Y3C2I (#164), neutral yttrium vacancy (VY) (6-fold site), 24 atoms/cell by r2SCAN meta-GGA => mean outward shift of the defect site's first shell of neighbours 0.127 Å, largest shift of a host atom 0.127 Å
TiNbCo6 (#123) by DFT (PBEsol) => density of states within about 0.4 eV of the Fermi level 1.200 states/eV per atom
full-Heusler Co2ZrGa (#225), (110) face, 8.5 Å thick film by DFT (PBEsol) => mean distance to the nearest neighbour 2.499 Å, distance between the film's outermost nuclei 6.490 Å, shortest distance between two atoms 2.428 Å
WMoGeSi3 (#99), neutral tungsten-on-silicon antisite defect (WSi) (next to 4 Ge, 4 Mo, 1 Si and 1 W), 24 atoms/cell by DFT-LDA => density of states within about 0.4 eV of the Fermi level 0.318 states/eV per atom
HfMoN2 (#58), (100) face, 7.5 Å thick film by DFT-LDA => work function 4.1 eV
Sn4Te3S3Se2, freestanding sheet by DFT (PBE) (remark: doubtful: it includes the strain energy of another functional's geometry) => energy of formation -0.2 eV per atom
H4MgCdO4 (#12) by PBE+D3(BJ) (remark: doubtful) => hole mass (harmonic mean over directions) 1.205 m_e
stishovite (silicon(IV) oxide), (001) face, 12.1 Å thick film by DFT (PBEsol) => computed band gap 2.5 eV [observed: bulk SiO2 (P42/mnm): optical gap = 8.75 eV (single crystal, 290 K, optical absorption threshold)]
HfSnS4 (#10), freestanding sheet, thickness of 2 layers by r2SCAN+D3(BJ) => electron affinity 6.3 eV
Pt6TiSi2 (#143), arsenic replacing silicon (AsSi) (site 1 of 2), sublattice concentration 1/6 by PET-OMat-S (machine-learned potential) => substitution energy 1.3 eV
ScInN2 (C2/m), (010) surface, 4.9 Å film by SevenNet-l3i5 (machine-learned potential) => surface energy 1.9 J/m²
TaVO5 (P21/m), (010) surface, 5.6 Å film by DFT (PBEsol) => surface energy 0.6 J/m²